Calculated properties

At the r2SCAN+rVV10 level, Sn<sub>4</sub>InTe<sub>5</sub> in R-3m, no. 166 shows a volume of 31 Å³/atom.

According to r2SCAN+rVV10, Mg<sub>3</sub>Rb<sub>2</sub>I<sub>8</sub> in C2/m, no. 12 has a volume of 41 Å³/atom.

At the DFT-r2SCAN level, Ca3Al2(SeO3)6 in R-3c shows a volume of 14 Å³/atom.

At the DFT-r2SCAN level, In<sub>4</sub>Co<sub>3</sub> in R-3m, no. 166 shows a volume of 17 Å³/atom.

At the r2SCAN+rVV10 level, RhPd<sub>2</sub>Te<sub>6</sub> in C2/m, no. 12 shows a volume of 27 Å³/atom.

According to DFT-r2SCAN, Tc<sub>2</sub>Ca<sub>2</sub>CP<sub>2</sub> in C2/m, no. 12 has a volume of 18 Å³/atom.

Experimentally, CuC6O6S2F4·6H2O (P-1) has a volume of 10.48 Å³/atom (153 K, diffraction). At the r2SCAN+rVV10 level, CuC<sub>6</sub>O<sub>6</sub>S<sub>2</sub>F<sub>4</sub>·6H<sub>2</sub>O in P-1, no. 2 shows a volume of 10 Å³/atom.

According to DFT-r2SCAN, Nb<sub>5</sub>Sc in Cmmm, no. 65 has a volume of 19 Å³/atom.

At the DFT-r2SCAN level, Hf<sub>5</sub>ScN<sub>5</sub> in C2/m, no. 12 shows a volume of 13 Å³/atom.

According to DFT-r2SCAN, TaCrAgS<sub>4</sub> in Imma, no. 74 has a volume of 20 Å³/atom.

At the DFT-r2SCAN level, Sn<sub>2</sub>Pd<sub>9</sub>Ti in P4/mmm, no. 123 shows a volume of 16 Å³/atom.

At the r2SCAN+U level, Rb2NaU2O7 in Cmcm shows a volume of 17 Å³/atom.

According to DFT-r2SCAN, La3Ru2Au in P4/mmm has a volume of 24 Å³/atom.

At the r2SCAN+rVV10 level, SnSc<sub>5</sub>Te<sub>5</sub> in C2/m, no. 12 shows a volume of 27 Å³/atom.

At the r2SCAN+rVV10 level, GdYMn2Cl2 in P3m1 shows a volume of 23 Å³/atom.

At the DFT-r2SCAN level, CuZrSi in P4/nmm, no. 129 shows a volume of 16 Å³/atom.

In the lab, NaClO2·3H2O (P-1) shows a volume of 10.80 Å³/atom (diffraction). At the r2SCAN+rVV10 level, NaClO2·3H2O in P-1 shows a volume of 10 Å³/atom.

At the DFT-r2SCAN level, Y2Pt8B in Amm2 shows a volume of 17 Å³/atom.

At the r2SCAN+rVV10 level, Tl<sub>5</sub>AsSe in P2<sub>1</sub>/m, no. 11 shows a volume of 30 Å³/atom.

According to DFT-r2SCAN, Lu2Ni12As7 in P-6 has a volume of 13 Å³/atom.

At the r2SCAN+rVV10 level, Sr2RhPdBi2 in Ibam shows a volume of 27 Å³/atom.

At the DFT-r2SCAN level, Pt<sub>2</sub>Rh<sub>6</sub>NiLa<sub>3</sub> in R-3m, no. 166 shows a volume of 18 Å³/atom.

At the DFT-r2SCAN level, RbNaCeO3 in P21/m shows a volume of 18 Å³/atom.

At the r2SCAN+U level, CuLaCsO<sub>3</sub> in C2/m, no. 12 shows a volume of 17 Å³/atom.

At the DFT-r2SCAN level, Ni<sub>16</sub>Zr<sub>3</sub>Ho<sub>5</sub>As<sub>12</sub> in P-62m, no. 189 shows a volume of 15 Å³/atom.

According to DFT-r2SCAN, MgBa<sub>2</sub>Te<sub>3</sub>O<sub>12</sub> in R-3m, no. 166 has a volume of 15 Å³/atom.

At the DFT-r2SCAN level, IrZrBiO<sub>6</sub> in P-31c, no. 163 shows a volume of 14 Å³/atom.

At the r2SCAN+rVV10 level, NpBa<sub>2</sub>Tl<sub>3</sub>S<sub>6</sub> in C2/m, no. 12 shows a volume of 30 Å³/atom.

At the DFT-r2SCAN level, Al<sub>2</sub>PdRh in P4/mmm, no. 123 shows a volume of 14 Å³/atom.

According to DFT-r2SCAN, SrSc4Pd5 in P4/mmm has a volume of 19 Å³/atom.

At the DFT-r2SCAN level, Ga<sub>2</sub>AuBa<sub>2</sub> in C2/c, no. 15 shows a volume of 29 Å³/atom.

According to DFT-r2SCAN, ZnMg in Cmcm, no. 63 has a volume of 18 Å³/atom.